Simulation summary

TlAl$_2$CAs (P4mm, tetragonal), +2% (001) biaxial strain
functional: PBEsol
energy difference ΔE with respect to the unstrained lattice: 6.036 meV atom⁻¹
avg. in-plane stress (+ = tension): 2.388 GPa

MoWN$_2$ (molybdenum tungsten nitride) (P$\bar{6}$m2, hexagonal), ordering with P$\bar{6}$m2 symmetry, 6% of pairs unlike
functional: PBE
D(E) averaged from about 0.4 eV below to about 0.4 eV above E$_F$: 0.460 states/eV per atom
total energy minus that of the P$\bar{6}$m2 configuration in which 12% of pairs are unlike: 2.337 meV atom⁻¹

CdBe$_4$SSe$_4$ (Imm2, orthorhombic)
functional: PET-MAD-S 1.6 (machine-learned potential)
Hill-averaged shear modulus G$_H$: 42.94 GPa
polycrystalline Young's modulus (Hill): 107.8 GPa
Voigt-Reuss-Hill Poisson ratio ν$_{VRH}$: 0.256
speed of sound (longitudinal, polycrystalline): 5.433 km/s
polycrystalline shear wave velocity: 3.112 km/s
θ$_D$ from the mean sound velocity: 388.6 K

KMnB$_3$O$_6$ (P$\bar{1}$, triclinic)
functional: PBE+U
ΔE$_f$: -2.68 eV atom⁻¹

CdHgSe$_2$ (cadmium mercury selenide) (P$\bar{4}$m2, tetragonal), 3 GPa
functional: B3LYP
calculated direct gap E$_g$,dir: 1.124 eV

HfZrCN (R3m, rhombohedral)
functional: LDA
V/N: 11.8 Å3/atom

HfWGeSiO$_8$ (P$\bar{1}$, triclinic)
functional: r2SCAN
ΔE$_f$: -2.56 eV atom⁻¹

GaAl$_2$N$_3$ (gallium aluminum nitride) (P$\bar{3}$m1, trigonal)
functional: HSE06@PBE
calculated band gap: 3.30 eV
expt.: GaAl2N3 (alloy, P63mc): band gap = 4.87 eV (film, optical transmittance and reflectance)

Mn$_2$Ni$_2$N (manganese nickel nitride) (Cmmm, orthorhombic)
functional: PBE
D(E) averaged from about 0.2 eV below to about 0.2 eV above E$_F$: 0.735 states/eV per atom
maximum local spin moment: 2.769 μB

Sn$_3$TeSe$_5$ (P31m, trigonal), lattice parameters set to Pt$_3$TeSe$_5$ values
functional: PBEsol
D(E) averaged from about 0.2 eV below to about 0.2 eV above E$_F$: 0.312 states/eV per atom

NaSbBr4, sheet, on the lattice of AgSbBr4
functional: HSE06
calculated band gap: 2.80 eV

Sr3SiSe (P3m1)
functional: PBE
min. optical phonon freq. at Γ (imag. as negative): 40.67 1/cm

YNbO$_4$ (yttrium niobium oxide) (P$\bar{4}$m2, tetragonal)
functional: PBE
V/N: 11.7 Å3/atom
expt.: YNbO4 (C2/c): volume = 12.36 Å³/atom (diffraction)

HfZrGeTiO8 (I-4), on the lattice of HfZrGeSiO8
functional: HSE06
calculated direct gap E$_g$,dir: 5.342 eV

PbMnPtO$_4$ (lead manganese platinum oxide) (Pbam, orthorhombic)
functional: PBE+U
a-axis lattice constant: 6.346 angstrom
b-axis lattice constant: 9.853 angstrom
unit cell dimension c: 6.431 angstrom

Chevrel phase Mo$_6$FeSe$_8$ (R$\bar{3}$, rhombohedral)
functional: MACE-MPA-0 (machine-learned potential)
V/N: 20.4 Å3/atom